Task: estimate the DFT (LDA) result for lanthanum-doped Hf₀.₅Zr₀.₅O₂ in the polar Pca2_1 phase, La on 12.5% of cation sites with compensating V_O on 3.12% of O sites ((111) film at +2% biaxial strain, one quasi-random Hf14Zr14La4O62 cell) (remark: not checked against measurements; the polar phase is strongly distorted).
Answer: lattice constant a 5.247 Å, lattice constant b 5.115 Å and lattice constant c 5.151 Å

Task: estimate the r2SCAN+rVV10 result for perovskite SrTiO3 with 1 Na for Sr and 1 F for O in 8 formula units (lowest arrangement found, stress-free, space group Cm, pseudocubic axes a ≤ b ≤ c) (remark: not checked against measurements).
Answer: lattice constant a 3.892 Å, lattice constant b 3.892 Å, lattice constant c 3.897 Å, volume per formula unit 59.03 Å³, mean bond angle at the anions that join octahedra 169.9 degrees and largest deviation of a cell angle from 90° 0.1 degrees

Task: estimate the DFT (r2SCAN) result for RbAu4In2 [I4/mcm].
Answer: lattice constant a 8.949 Å and lattice constant c 8.309 Å
When it is measured, a = 8.835, c = 8.274 Å (293 K, diffraction).

Q: What does DFT (r2SCAN) give for aluminum-doped Hf₀.₅Zr₀.₅O₂ in the polar Pca2_1 phase, Al on 6.25% of cation sites with compensating V_O on 1.56% of O sites ((001) film at -1% biaxial strain, one quasi-random Hf15Zr15Al2O63 cell) (remark: not checked against measurements)?
A: The lattice constant a is 5.208 Å, the lattice constant b is 4.980 Å and the lattice constant c is 5.094 Å.

Task: estimate the DFT (LDA) result for anatase (TiO₂)_8 containing 4 substitutional Si at Ti positions (one quasi-random cell, stress-free, space group P2221, the ideal anatase cell's axes a ≤ b) (remark: not checked against measurements).
Answer: lattice constant a 3.604 Å, lattice constant b 3.604 Å, lattice constant c 9.040 Å, volume per formula unit 29.35 Å³ and largest deviation of a cell angle from 90° 0.1 degrees

Task: estimate the r2SCAN+rVV10 result for rutile-structured TiO₂ with La-for-Ti and F-for-O substitutions (2 and 2, respectively, per 8-f.u. supercell) (lowest arrangement found, stress-free, space group P1, the ideal rutile cell's axes a ≤ b) (remark: not checked against measurements; the rutile cell is partly reconstructed).
Answer: lattice constant a 5.163 Å, lattice constant b 5.184 Å, lattice constant c 2.995 Å, volume per formula unit 38.93 Å³ and largest deviation of a cell angle from 90° 13.4 degrees

Q: What does r2SCAN+rVV10 give for wurtzite-type AlN with scandium substituted on 41.7% of the cation sites (stress-free, one quasi-random Al28Sc20N48 cell)?
A: The lattice constant a is 3.308 Å and the lattice constant c is 4.976 Å.

Q: What does DFT-PBEsol give for rs-AlN with 16.7 cation% Sc (stress-free, one quasi-random Al40Sc8N48 cell)?
A: The lattice constant a is 4.131 Å.

Task: estimate the r2SCAN+rVV10 result for Al-substituted rutile TiO₂ (8-f.u. supercell, 2 Al_Ti, 1 oxygen vacancy) (lowest arrangement found, (001) film at +1% biaxial strain, space group Cm, the ideal rutile cell's axes a ≤ b) (remark: not checked against measurements).
Answer: lattice constant a 4.580 Å, lattice constant b 4.580 Å, lattice constant c 2.936 Å, volume per formula unit 30.77 Å³ and largest deviation of a cell angle from 90° 1.7 degrees

Task: estimate the DFT (r2SCAN) result for indium-doped AlN, hexagonal BN-like polymorph with planarity enforced, 33.3% cation-site doping (clamped to the wurtzite phase's (0001) plane at +2% biaxial strain, one quasi-random Al32In16N48 cell) (remark: not checked against measurements).
Answer: lattice constant a 3.312 Å and lattice constant c 4.763 Å

Q: What does DFT (LDA) give for the anatase polymorph of TiO₂ with 1 O-site vacancy and substitution of 2 Ti by B per 12 formula units (lowest arrangement found, stress-free, space group P1, the ideal anatase cell's axes a ≤ b) (remark: not checked against measurements)?
A: The lattice constant a is 3.746 Å, the lattice constant b is 3.766 Å, the lattice constant c is 9.471 Å, the volume per formula unit is 33.39 Å³ and the largest deviation of a cell angle from 90° is 1.6 degrees.

Task: estimate the r2SCAN+rVV10 result for perovskite LaScO3 ((001) film at +1% biaxial strain, space group P21/m, pseudocubic axes a ≤ b) (remark: not checked against measurements).
Answer: lattice constant a 4.082 Å, lattice constant b 4.082 Å, lattice constant c 4.013 Å, volume per formula unit 66.85 Å³, mean bond angle at the anions that join octahedra 148.6 degrees and largest deviation of a cell angle from 90° 1.2 degrees

Q: What does DFT (r2SCAN) give for rock salt AlN with Zn on 4.17% of the cation sites and Ti on 4.17% of the cation sites (stress-free, one quasi-random Al44Zn2Ti2N48 cell) (remark: not checked against measurements)?
A: The lattice constant a is 4.063 Å.

Q: What does DFT (r2SCAN) give for zinc blende Al₀.₆₇Sc₀.₃₃N doped with 12.5% B on the cation sites (stress-free, one quasi-random Al26Sc16B6N48 cell) (remark: not checked against measurements)?
A: The lattice constant a is 4.467 Å.

Q: What does r2SCAN+rVV10 give for rutile TiO2 ((001) film strained 50% of the way to the lattice of WO2, space group I-4, the ideal rutile cell's axes a ≤ b) (remark: not checked against measurements)?
A: The lattice constant a is 4.736 Å, the lattice constant b is 4.736 Å, the lattice constant c is 2.905 Å and the volume per formula unit is 32.58 Å³.

Q: What does DFT-PBEsol give for erbium-doped GaN, hexagonal BN-like polymorph with planarity enforced, 50% cation-site doping (stress-free, one quasi-random Ga24Er24N48 cell) (remark: not checked against measurements)?
A: The lattice constant a is 3.648 Å and the lattice constant c is 4.760 Å.

Task: estimate the hybrid DFT (HSE06) result for polar orthorhombic (Pca21) Hf0.5Zr0.5O2 with Sm on 6.25% of the cation sites and compensating vacancies on 1.56% of the O sites (stress-free, one quasi-random Hf15Zr15Sm2O63 cell) (remark: not checked against measurements).
Answer: lattice constant a 5.279 Å, lattice constant b 5.068 Å and lattice constant c 5.107 Å

Q: What does RPBE give for beta-MgPd₃?
A: The lattice constant a is 4.0096 Å.

Task: estimate the DFT-PBEsol result for CaTiO₃ crystallized in a perovskite lattice ((110) film at -2% biaxial strain, space group Pnma, pseudocubic axes a ≤ b) (remark: not checked against measurements).
Answer: lattice constant a 3.808 Å, lattice constant b 3.808 Å, lattice constant c 3.728 Å, volume per formula unit 54.00 Å³, mean bond angle at the anions that join octahedra 152.9 degrees and largest deviation of a cell angle from 90° 2.4 degrees

Q: What does DFT (LDA) give for Si-alloyed polar Pca2₁ Hf₀.₅Zr₀.₅O₂ with Si on 6.25% of cation sites ((001) film at -2% biaxial strain, one quasi-random Hf15Zr15Si2O64 cell) (remark: not checked against measurements)?
A: The lattice constant a is 5.122 Å, the lattice constant b is 4.880 Å and the lattice constant c is 5.049 Å.

Q: What does DFT (r2SCAN) give for polar orthorhombic (Pca2_1) Hf₀.₅Zr₀.₅O₂, Y on 3.12% of cation sites, Ga on 3.12% of cation sites, compensating O vacancies on 1.56% of O sites (stress-free, one quasi-random Hf15Zr15YGaO63 cell) (remark: not checked against measurements)?
A: The lattice constant a is 5.262 Å, the lattice constant b is 5.057 Å and the lattice constant c is 5.090 Å.

Task: estimate the DFT-PBEsol result for lutetium-doped AlN, hexagonal BN-like polymorph with planarity enforced, 8.33% cation-site doping (clamped to the wurtzite phase's (0001) plane at -2% biaxial strain, one quasi-random Al44Lu4N48 cell) (remark: not checked against measurements).
Answer: lattice constant a 3.101 Å and lattice constant c 4.589 Å

Q: What does r2SCAN+rVV10 give for barium-doped Hf₀.₅Zr₀.₅O₂ in the polar Pca2_1 phase, Ba on 9.38% of cation sites with compensating V_O on 4.69% of O sites (stress-free, one quasi-random Zr15Hf14Ba3O61 cell) (remark: not checked against measurements; a more distorted form of the stress-free polar phase is lower)?
A: The lattice constant a is 5.300 Å, the lattice constant b is 5.070 Å and the lattice constant c is 5.174 Å.

Q: What does DFT (LDA) give for a (110) SrTiO₃/BaZrO₃ perovskite SL (3 and 1 cation planes in turn, stress-free, space group Pmc21, pseudocubic axes a ≤ b) (remark: not checked against measurements; its symmetry isn't settled)?
A: The lattice constant a is 3.924 Å, the lattice constant b is 3.924 Å, the lattice constant c is 3.968 Å, the volume per formula unit is 61.10 Å³, the mean bond angle at the anions that join octahedra is 169.4 degrees and the largest deviation of a cell angle from 90° is 0.2 degrees.

Task: estimate the DFT (r2SCAN) result for tetragonal As₂BaNi₂ [I4/mmm].
Answer: lattice constant a 4.090 Å and lattice constant c 11.998 Å
Experimentally, it has a = 4.112, c = 11.54 Å.

Q: What does DFT (r2SCAN) give for YIrSn [Pnma] (axes b < a < c)?
A: The lattice constant a is 6.998 Å, the lattice constant b is 4.551 Å and the lattice constant c is 7.990 Å.
Experiment gives it a = 6.936, b = 4.516, c = 7.968 Å (Guinier powder X-ray diffraction, on the paper's own axes).

Q: What does DFT-PBEsol give for wurtzite-type GaN with calcium substituted on 16.7% and silicon on 16.7% of the cation sites ((0001) film at +2% biaxial strain, one quasi-random Ga32Ca8Si8N48 cell) (remark: not checked against measurements)?
A: The lattice constant a is 3.302 Å and the lattice constant c is 5.138 Å.

Q: What does r2SCAN+rVV10 give for wurtzite GaN with Mg on 8.33% of the cation sites and Ti on 8.33% of the cation sites (stress-free, one quasi-random Ga40Mg4Ti4N48 cell) (remark: not checked against measurements)?
A: The lattice constant a is 3.204 Å and the lattice constant c is 5.173 Å.

Q: What does DFT (LDA) give for SrTiO₃ crystallized in a perovskite lattice ((111) film at -1% biaxial strain, space group P-1, pseudocubic axes a ≤ b ≤ c) (remark: not checked against measurements)?
A: The lattice constant a is 3.831 Å, the lattice constant b is 3.832 Å, the lattice constant c is 3.852 Å, the volume per formula unit is 56.53 Å³, the mean bond angle at the anions that join octahedra is 169.8 degrees and the largest deviation of a cell angle from 90° is 0.8 degrees.

Task: estimate the DFT (r2SCAN) result for Ga₃Ni₅Sn₂ [Cmcm] (axes a < c < b).
Answer: lattice constant a 4.077 Å, lattice constant b 12.180 Å and lattice constant c 11.355 Å

Q: What does RPBE give for Co₂Si₂Zr [I4/mmm]?
A: The lattice constant a is 3.767 Å and the lattice constant c is 9.7318 Å.

Task: estimate the r2SCAN+rVV10 result for polar orthorhombic (Pca2_1) Hf₀.₅Zr₀.₅O₂, Gd on 6.25% of cation sites, Si on 3.12% of cation sites, compensating O vacancies on 1.56% of O sites (stress-free, one quasi-random Zr15Hf14Gd2SiO63 cell) (remark: not checked against measurements).
Answer: lattice constant a 5.261 Å, lattice constant b 5.062 Å and lattice constant c 5.090 Å